First-principles data

## Ca3Mg4Sc (space group P4/mmm), (110) surface, 8.0 Å film
DFT-HSE06 results
calculated VBM–CBM gap: 0.0 eV

## AuZnGe (110) (space group F4̄3m, cubic), d_slab = 4.3 Å
DFT-HSE06 results
calculated VBM–CBM gap: 0.0 eV

## MgIn₂ (001) (space group C2/c, monoclinic), d_slab = 6.9 Å
r²SCAN+D3(BJ) results
calculated VBM–CBM gap: 0.0 eV

## BaPdSb₂ (space group Cmcm, orthorhombic)
DFT-PBEsol results
calculated VBM–CBM gap: 0.0 eV

## Ru4Ir (space group R-3m), (10-11) surface, 9.2 Å film
DFT-r2SCAN results
calculated VBM–CBM gap: 0.0 eV

## SrPt₂CuSi₂, (101̄0)-oriented slab, ≈11-Å-thick layer, indices in the ordered crystal's lattice basis
DFT-r2SCAN results
calculated VBM–CBM gap: 0.0 eV

## CaPtZn3, (110) film, about 10 Å thick ({112} on the underlying tetragonal axes)
DFT-r2SCAN results
calculated VBM–CBM gap: 0.0 eV

## 3R-copper gallium oxide (101̄0), d_slab = 5.1 Å
DFT-r2SCAN results
calculated VBM–CBM gap: 0.0 eV
observed: bulk CuGaO2 (R-3m): band gap = 2.55 eV (powder, optical absorption)

## CrMnSb₂O₈ (010) (space group Cmmm, orthorhombic), d_slab = 9.9 Å
DFT-r2SCAN results
remark: not the ground state; doubtful
calculated VBM–CBM gap: 0.3 eV

## ZnCd4S2Te3 (space group Cm)
DFT-HSE06 results
calculated VBM–CBM gap: 1.2 eV

## ordered Ba₀.₅Ca₀.₅CuSi (112̄0) (space group P3̄m1, trigonal), d_slab = 4.1 Å
DFT-HSE06 results
calculated VBM–CBM gap: 0.0 eV

## Cs₄AgBr₃ (space group Cmmm, orthorhombic)
DD-r²SCANH results
calculated VBM–CBM gap: 3.7 eV

## Pd4Ag3, (101) film, about 8 Å thick ({771} on the underlying cubic axes), with Zn for the outermost Ag
DFT-HSE06 results
calculated VBM–CBM gap: 0.0 eV

## WPtAu (100) (space group P4/nmm, tetragonal), d_slab = 9.7 Å
optB88-vdW results
calculated VBM–CBM gap: 0.0 eV

## ordered HfS₀.₅Se₁.₅ (space group P2/m, monoclinic), two-dimensional crystal, 2-layer stack
HISS+SOC results
calculated VBM–CBM gap: 1.4 eV
observed: bulk HfS0.5Se1.5 (alloy, P-3m1): band gap = 1.35 eV (300 K, optical absorption edge)

## WRuCu₂Al₆ (010) (space group Amm2, orthorhombic), d_slab = 8.5 Å
SOGGA results
calculated VBM–CBM gap: 0.0 eV

## InGaBP₃ (space group Cm, monoclinic)
DFT-HSE06 results
calculated VBM–CBM gap: 1.2 eV

## GaTaO₄ (gallium tantalate) (space group C2/m, monoclinic), (110) surface plane, d_slab = 7.2 Å
MS-PBEl results
calculated VBM–CBM gap: 4.1 eV
observed: bulk GaTaO4 (P2/c): band gap = 4.61 eV (powder, diffuse reflectance)

## MgIn2SeSTe2 (space group P1)
DFT-HSE06 results
calculated VBM–CBM gap: 2.0 eV

## Ti₃In (110) (space group Fm3̄m, cubic), d_slab = 9.3 Å
v2-sregTM results
calculated VBM–CBM gap: 0.0 eV

## Cr4Fe (space group C2/m), (100) surface, 11.5 Å film
DFT-PBEsol results
calculated VBM–CBM gap: 0.0 eV

## K₂W₂O₇ (potassium ditungstate) (space group P2₁/c, monoclinic), (010) surface plane, d_slab = 13.7 Å
BEEF-vdW results
calculated VBM–CBM gap: 2.5 eV

## ordered Sc₀.₂₅In₀.₅Al₀.₂₅N (space group Pm, monoclinic)
GW (G₀W₀@PBE) results
calculated VBM–CBM gap: 2.0 eV

## OsAl2 (space group I4/mmm), (001) surface, 4.1 Å film
DFT-HSE06 results
calculated VBM–CBM gap: 0.0 eV

## Cs₃Cl₂Br (101̄0) (space group P3̄m1, trigonal), d_slab = 12.8 Å
HISS results
calculated VBM–CBM gap: 5.0 eV

## Be₂Zn₃SSe₄ (010) (space group Cm, monoclinic), d_slab = 3.8 Å
DFT-HSE06 results
calculated VBM–CBM gap: 4.0 eV

## ordered Pb₄MgTe₂.₅S₀.₅Se₂ (space group Amm2, orthorhombic)
DFT-HSE06 results
calculated VBM–CBM gap: 0.8 eV

## NaAlSe2 (space group C2/m), (001) surface, 5.6 Å film
DFT-PBEsol results
calculated VBM–CBM gap: 2.3 eV

## K₂AlF₆ (101̄0) (space group P3̄m1, trigonal), d_slab = 9.7 Å
HISS results
remark: doubtful: a missing or small moment may come from starting with too little spin, or none
calculated VBM–CBM gap: 0.0 eV

## Ba₂Sr₃Au₂O₈ (space group Fmm2, orthorhombic)
DFT-PBEsol results
calculated VBM–CBM gap: 1.4 eV

## ZrVAg (110) (space group P4/nmm, tetragonal), d_slab = 8.6 Å
DFT-HSE06 results
calculated VBM–CBM gap: 0.0 eV

## Cu2Zn3HgB2Se8 (space group C2)
evGW0@r²SCAN results
calculated VBM–CBM gap: 1.4 eV